CdHgZn2S4 (space group I-42m) by PET-MAD-S 1.6 (machine-learned potential) → atomic volume 22.5 Å^3/atom
Al3As2In4P5 (space group R3m), +1% uniaxial strain along [11-20] by HSE06 hybrid DFT → atomic volume 24.2 Å^3/atom
AsTe (space group Fm-3m), +1.2% shear strain between [001] and [110] by r2SCAN meta-GGA (remark: doubtful: the k-mesh, or the interpolation on it, may be too coarse) → E(ε) − E(0) 0.050 meV per atom, shear stress 0.085 GPa
C5H5Cl3Ti (space group P2_1/m), at 1 GPa by r²SCAN+D3(BJ) → electron band mass 4.27 m0
BiLaOPt (space group P4/nmm) by TM → D(E) averaged from about 0.2 eV below to about 0.2 eV above EF 0.472 states/eV per atom
alpha-MnO4S by HSE06 hybrid DFT → computed energy band gap 4.83 eV
α-PbO2-type O2Sn, -4.5% biaxial strain in the (100) plane by SCAN → directionally averaged hole effective mass (harmonic mean) 1.364 m0, median energy of optical excitations 9.999 eV, E(ε) − E(0) 38.92 meV per atom, average in-plane stress (tensile positive) -11.48 GPa
AlGaO3 (space group C2/c), -1.6% biaxial strain in the (001) plane by DD-r²SCANH → computed Eg (direct) 6.683 eV [experimental value: AlGaO3 (alloy, R-3c): band gap 6.45 eV (film, XPS energy-loss onset)]